Calculated properties

With PBEsol, we obtain for LaCuOTe [P4/nmm, #129] a formation energy from the elements of -1.92 eV/atom.
As measured, AlH3 (R-3c) has a formation enthalpy of -11.4 kJ/mol (hexagonal, 298 K). Calculations on AlH<sub>3</sub> [R-3c, #167] with r²SCAN+D4 yield a formation energy from the elements of -0.08 eV/atom.
In the lab, AlP (F-43m) shows a formation enthalpy of -39.8 kcal/mol (298 K). With HSE06+D3, we obtain for zinc-blende AlP [F-43m] a formation energy from the elements of -0.68 eV/atom.
In experiments on PbWO4 (I41/a), the formation enthalpy is -1121 kJ/mol, or -1.937 eV/atom (298 K, Kubaschewski's thermochemical tables). With optB86b-vdW, we obtain for scheelite-type PbWO<sub>4</sub> [I4<sub>1</sub>/a, #88] a formation energy from the elements of -2.05 eV/atom.
When CoSi2 (Fm-3m) is measured, the formation enthalpy is -102.93 kJ/mol. With vdW-DF-cx, we obtain for fluorite-type CoSi<sub>2</sub> [Fm-3m, #225] a formation energy from the elements of -0.51 eV/atom.
In the lab, Na2Ti3O7 (P21/m) shows a formation enthalpy of -3489.5 kJ/mol (298 K). With r²SCAN+rVV10, we obtain for Na<sub>2</sub>Ti<sub>3</sub>O<sub>7</sub> [P2<sub>1</sub>/m, #11] a formation energy from the elements of -3.06 eV/atom.
In the lab, Cs2CrO4 (Pnma) shows a formation enthalpy of -341.57 kcal/mol (298 K). Calculations on Cs<sub>2</sub>CrO<sub>4</sub> [Pnma, #62] with LDA yield a formation energy from the elements of -2.29 eV/atom.
Calculations on Ga<sub>2</sub>SnGeS<sub>6</sub> [Fdd2, #43] with RPBE yield a formation energy from the elements of -0.47 eV/atom.